{"formula": "Ca3PbH2(110) surface", "sg": "Cmcm, No. 63", "case": "13.9 Å film", "xc": "HSE06", "calculated Eg (direct) [eV]": 0.369}
{"formula": "VMoGe4", "sg": "Cmmm, No. 65", "xc": "RPA@r²SCAN", "mixing enthalpy with respect to I4/mmm MoGe2 and I4/mmm VGe2 [meV/atom]": 10.36}
{"formula": "Ba2LaTaO6", "sg": "R-3", "case": "Ca substituting for La, 1 in 4", "xc": "HLE17", "cell spin magnetic moment [Bohr magnetons]": 1, "largest single-site spin moment (m_max) [Bohr magnetons]": 0.097}
{"formula": "SrCa2Cu2", "sg": "P4/mbm, No. 127", "case": "Na_Sr center, 1 in 6", "xc": "r²SCAN+D4", "ΔE_sub [eV]": 0.1}
{"formula": "NbTi2Mo2S10", "sg": "Cm", "case": "neutral Ti vacancy (site 2 of 2), 30-atom cell, from the pure elements", "xc": "r²SCAN+rVV10", "remark": "doubtful: it includes the strain energy of another functional's geometry", "formation energy [eV]": 6.0}
{"formula": "BaIn4Ga3", "sg": "P4/mmm", "case": "Sr substituting for Ba, 1 in 4", "xc": "HSE06", "N(E) within ~0.4 eV of EF [states/eV per atom]": 0.291}
{"formula": "rhombohedral Ni3S2(0001) surface", "case": "4.7 Å film", "xc": "LDA", "electron work function [eV]": 5.6}
{"formula": "MnPt2Cu6(100) surface", "sg": "C2/m, No. 12", "case": "5.3 Å film", "xc": "PBEsol", "remark": "not the ground state", "nearest-neighbor distance averaged over all atoms [Å]": 2.508, "slab thickness d between the centres of the outermost atoms [Å]": 4.497, "shortest interatomic distance [Å]": 2.485}
{"formula": "ilmenite NiTiO3", "xc": "r²SCAN0", "remark": "not the ground state", "calculated widest DOS gap near the Fermi level EF [eV]": 5.543, "calculated energy gap between occupied and unoccupied states [eV]": 5.543, "largest single-site spin moment (m_max) [Bohr magnetons]": 1.776, "experiment": "ordered moment 2.25 μB (ilmenite, for Ni)"}
{"formula": "LaFe2Ga9", "sg": "P6/mmm, No. 191", "case": "V_Fe (q = 0) center, 24-atom cell, from the pure elements", "xc": "SevenNet-l3i5 (machine-learned potential)", "formation energy [eV]": 1.0}
{"formula": "Ca2AgZn4Ge3", "sg": "P-4m2, No. 115", "case": "Zn_Ca (q = 0) center, 30-atom cell", "xc": "HSE03", "N(E) within ~0.4 eV of EF [states/eV per atom]": 0.221}
{"formula": "In5PAs2Sb2", "sg": "Imm2, No. 44", "case": "Al_In center (next to 2 P and 2 Sb), 20% Al", "xc": "PBEsol", "calculated energy gap between occupied and unoccupied states [eV]": 0.000}
{"formula": "Ta2Se", "sg": "P4/nmm, No. 129", "case": "Ge_Ta center (13-fold site), 25% Ge", "xc": "SCAN+rVV10", "N(E) within ~0.4 eV of EF [states/eV per atom]": 0.494}
{"formula": "Na2PdH6", "sg": "Fm-3m, No. 225", "xc": "r²SCAN+rVV10", "ΔEf [eV/atom]": -0.2}
{"formula": "Pb3Sn2SeTe4(110) surface", "sg": "I4/mmm, No. 139", "case": "9.5 Å film", "xc": "r²SCAN", "valence band maximum below the vacuum level [eV]": 4.4}
{"formula": "SrH4N2", "sg": "Fddd, No. 70", "case": "Lu_Sr center, 1 in 4", "xc": "HSE06", "remark": "doubtful", "cell spin magnetic moment [Bohr magnetons]": 0.250, "largest single-site spin moment (m_max) [Bohr magnetons]": 0.006}
{"formula": "Y4AuAl3(110) surface", "sg": "P4/mmm, No. 123", "case": "5.0 Å film", "xc": "r²SCAN", "nearest-neighbor distance averaged over all atoms [Å]": 3.008, "slab thickness d between the centres of the outermost atoms [Å]": 3.330, "shortest interatomic distance [Å]": 2.882}
{"formula": "Ta5Cu4Ge4", "sg": "P-1, No. 2", "case": "Ta_Cu (q = 0) center, 26-atom cell", "xc": "r²SCAN+SOC", "N(E) within ~0.4 eV of EF [states/eV per atom]": 0.331}
{"formula": "CsNaPo", "sg": "P4/nmm, No. 129", "xc": "PET-MAD-S 1.6 (machine-learned potential)", "VRH shear modulus G [GPa]": 6.78, "Hill-averaged Young's modulus [GPa]": 17.33, "elastic stiffness coefficient c11 [GPa]": 25.91, "elastic stiffness coefficient c12 [GPa]": 4.08, "elastic stiffness coefficient c13 [GPa]": 10.52, "elastic stiffness coefficient c33 [GPa]": 15.99}
{"formula": "MgIn2As2", "sg": "P63/mmc", "xc": "LDA", "remark": "doubtful: it includes the strain energy of another functional's geometry", "ΔEf [eV/atom]": -0.3}
{"formula": "HfZrRuRh(110) surface", "sg": "F-43m, No. 216", "case": "9.1 Å film", "xc": "r²SCAN", "electron work function [eV]": 4.2}
{"formula": "Sc2Zr2N3", "sg": "C2/m", "case": "(001) surface, 5.4 Å film", "xc": "HISS+SOC", "electron work function [eV]": 3.4}
{"formula": "LaRh2SbAs(100) surface", "sg": "P4/nmm, No. 129", "case": "8.8 Å film", "xc": "LDA", "N(E) within ~0.2 eV of EF [states/eV per atom]": 0.612}
{"formula": "Sr2In2O5", "sg": "C2/m, No. 12", "xc": "SevenNet-0 (machine-learned potential)", "cell volume per atom [Å³ per atom]": 15, "experiment": "Sr2In2O5 (Ima2): volume 15.46 Å³/atom (diffraction)"}